DFT-LDA predicts that RbHS (Cmcm) has a calculated VBM–CBM gap of 2.64 eV.
r2SCAN meta-GGA predicts that TiRh4 (I4/mmm) (remark: without LO-TO splitting) has an ω_max(Γ) of 232 cm⁻¹.
B3PW91 gives PbMgSSe (C2/m) a calculated min. direct gap of 3.047 eV.
HSE06 hybrid DFT predicts that ordered Al0.5Ga0.5Sb0.25As0.75 (Pmm2) has a ΔH_f of -0.45 eV atom⁻¹.
HSE06 hybrid DFT predicts that LaWN3 (Pmc21) (on the lattice of YWN3) has a calculated min. direct gap of 2.716 eV. As measured, unstrained LaWN3 (R3c) has a smallest direct gap of 2.2 eV (powder).
r2SCAN-L predicts that HfVZn (P4/nmm) has a DOS near E_F (about ±0.2 eV) of 1.045 states/eV per atom.
PET-OMat-S (machine-learned potential) predicts that cubic BaFeO3 (at 1.5 gigapascals) (remark: without LO-TO splitting) has an ω_max(Γ) of 434 cm⁻¹.
AM05 gives BaGeF6 (Fm-3m) (remark: doubtful: it includes the strain energy of another functional's geometry) a ΔH_f of -3.03 eV atom⁻¹.
DFT (PBEsol) predicts that TiSiC2 (P-4m2) has a minimum optical phonon frequency ω_min at the Γ point (imaginary modes negative) of 137.5 cm⁻¹.
r2SCAN meta-GGA gives BaAgIn2Ge (Imm2) (remark: doubtful: it relaxed to a cell whose proportions differ from the given one's by over 8%) a total EPC strength λ of 0.575 and a mean free path l_e of conduction electrons at 300 K of 7.421 nm.
DFT (PBEsol) predicts that Y4P3Se (I4/mmm) has a DOS near E_F (about ±0.2 eV) of 0.208 states/eV per atom, a G_H of 62.89 GPa, an E_VRH of 153.8 GPa, an elastic stiffness constant C11 of 227.9 GPa, an elastic stiffness constant C12 of 24.88 GPa and an elastic stiffness constant C13 of 25.23 GPa.
HSE06 hybrid DFT predicts that ordered TiSnTe1.5S0.5Se2 (P1) (remark: doubtful: it includes the strain energy of another functional's geometry) has a formation energy referenced to the C2 phases of TiSnS2Se2 and TiSnTe2Se2 of 3.150 meV/atom.
HSE06 hybrid DFT gives Mn2Ga2S5 (P-3m1) (remark: not the ground state) a largest atomic spin magnetic moment of 4.545 Bohr magnetons.
DFT (PBEsol) gives IrAl5 (Pmmm) (+0.8% biaxial strain in the (010) plane) a DOS near E_F (about ±0.2 eV) of 0.360 states/eV per atom, an E_strain of 1.245 meV/atom and a mean biaxial stress (tension positive) of 1.539 GPa.
r2SCAN meta-GGA gives BAl2PAs2 (Immm) a D_calc of 4.278 g/cm^3, a mean nearest-neighbour distance of 2.350 angstrom, a cell parameter a of 3.393 angstrom, a b of 5.224 angstrom, a cell parameter along the c axis of 10.76 angstrom and a ⟨d⟩ from the B site to its 6 NNs of 2.403 angstrom.
r2SCAN meta-GGA gives ordered Na0.5Li0.5SrCl3 (R3) a D_calc of 2.589 g/cm^3, a mean nearest-neighbour distance of 2.688 angstrom, a cell parameter a of 7.046 angstrom, a cell parameter along the c axis of 18.70 angstrom and a ⟨d⟩ from the Li site to its 6 NNs of 2.643 angstrom.